First-principles data

Q: What does DFT-LDA give for tetragonal InAlN$_{2}$ in I$\bar{4}$2d, No. 122?
A: The calculated widest gap near the Fermi level is 1.331 eV and the calculated gap between filled and empty levels is 1.331 eV.
Experimentally, Al0.5In0.5N (alloy, wurtzite, P63mc) has an optical gap of 2.56 eV (film, sputtered on sapphire, degenerate n-type 10^20-10^21 cm-3, Burstein-Moss shifted).

Task: estimate the EAM (force field) result for the B2 PdCu(110) surface in Pm$\bar{3}$m, No. 221 (10.7 Å thick film).
Answer: surface energy 1.55 J/m²

Q: What does GGA-PBE give for neutral Zn on the Cd site in trigonal MgCdZn$_{2}$S$_{4}$ in P3m1, No. 156 (32-site supercell, all Δμ = 0 relative to the elemental phases)?
A: The formation energy is -0.42 eV.

Q: What does GGA-PBEsol give for the rocksalt hafnium monocarbide(001) surface (20.7 Å thick film)?
A: The density of states within about 0.2 eV of the Fermi level is 0.116 states/eV per atom.

Q: What does PET-MAD-S 1.6 (machine-learned potential) give for the B1 aluminum nitride(110) surface (15.7 Å thick film)?
A: The surface energy is 3.41 J/m².

Task: estimate the r²SCAN result for rhombohedral Sn$_{3}$Si$_{5}$ in R3, No. 146.
Answer: density 4.512 g/cm³, mean distance to the nearest neighbour 2.477 Å, lattice constant a 10.06 Å, lattice constant c 6.248 Å and mean distance from Si to its 4 nearest neighbours 2.519 Å

Q: What does r²SCAN give for Si substituting for P in Al3NPAs in P3m1 (1 in 4)?
A: The lattice constant a is 3.650 Å, the lattice constant c is 9.209 Å, the mean distance from the doped site to its 4 nearest neighbours is 2.358 Å and the change in volume per atom is 0.811 %.

Q: What does PET-OMat-S (machine-learned potential) give for rhombohedral K$_{4}$ZnP$_{2}$ in R$\bar{3}$m, No. 166?
A: The formation energy is -0.42 eV per atom.

Task: estimate the GGA-PBE result for NaLuO2 in I41/amd.
Answer: lattice constant a 4.514 Å, lattice constant c 9.979 Å, density 7.511 g/cm³, mean distance to the nearest neighbour 2.224 Å and shortest distance between two atoms 2.207 Å

Q: What does DFT-LDA give for the C54 titanium digermanide(100) surface in Fddd, No. 70 (6.3 Å thick film)?
A: The work function is 4.29 eV.

Task: estimate the PET-OMat-S (machine-learned potential) result for the hexagonal Re$_{2}$N(10$\bar{1}$0) surface in P6$_{3}$/mmc, No. 194 (7.4 Å thick film).
Answer: surface energy 2.66 J/m²

Task: estimate the DFT-LDA result for In2GaAlSb3As in Pm.
Answer: formation energy -0.12 eV per atom

Q: What does PBE+D3(BJ) give for Cd4TeSSe2 in Cm?
A: The mean electron effective mass is 0.06 electron masses.

Task: estimate the GGA-PBEsol result for cubic NbNiSi in F$\bar{4}$3m, No. 216 (remark: doubtful: it includes the strain energy of another functional's geometry).
Answer: formation energy -0.43 eV per atom

Q: What does r²SCAN give for L12 MnPt$_{3}$ in Pm$\bar{3}$m, No. 221?
A: The net magnetic moment is 1.16 μB per atom.
When it is measured, the net moment is 1.01 μB/atom (give or take 0.08, on a bulk sample).

Task: estimate the r²SCAN result for tetragonal chromium niobate in I$\bar{4}$m2, No. 119.
Answer: lattice constant a 3.899 Å and lattice constant c 9.465 Å